Calculated properties

La2MgIn9 (space group P-3m1)
functional: r2SCAN meta-GGA
density of electronic states g(E) within roughly 0.4 eV on either side of the Fermi level: 0.459 states/eV per atom

SnSi2O6 (space group C2)
functional: PET-OMAD-S (machine-learned potential)
average volume per atom: 14.2 Å^3/atom

B2 InSb
functional: DFT-LDA
density of electronic states g(E) within roughly 0.2 eV on either side of the Fermi level: 0.569 states/eV per atom

rock-salt NaCl (space group Fm-3m), -3% uniaxial strain along [111]
functional: PBE+D3
static k value: 6.5
measured: unstrained NaCl (rocksalt, Fm-3m): static permittivity 5.9 (at 1 kHz)

AlGa2PAs2 (space group I-4m2)
functional: PET-OMAD-S (machine-learned potential)
lowest zone-center optical phonon frequency (negative if imaginary): 72.58 cm-1

GaTl2ScSe4 (space group P2/m)
functional: PET-OMat-S (machine-learned potential)
ΔE_f: -0.81 eV/atom

PdPtAsI (space group P3m1)
functional: DFT (PBEsol)
ΔE_f: -0.12 eV/atom

4H-SnS2 (space group P63mc)
functional: GW (G₀W₀@PBE)
calculated E_g: 1.92 eV
measured: band gap 2.22 eV (4-layer polytype, optical absorption)

Cd2Mg2Se3Te (space group P3m1)
functional: DFT (PBEsol)
remark: doubtful: it includes the strain energy of another functional's geometry
ΔE_f: -0.78 eV/atom

Pt6MoNb (space group P-6m2), -2% uniaxial strain along [0001]
functional: r2SCAN+rVV10
density of electronic states g(E) within roughly 0.2 eV on either side of the Fermi level: 0.576 states/eV per atom

hcp Cd (space group P63/mmc), -3% biaxial strain in the (0001) plane
functional: PET-OMAD-S (machine-learned potential)
average volume per atom: 20.6 Å^3/atom
measured: unstrained Cd (P63/mmc): volume 21.59 Å³/atom (diffraction)

L12 Pt3Zn (space group Pm-3m)
functional: DFT (PBEsol)
ΔE_f: -0.32 eV/atom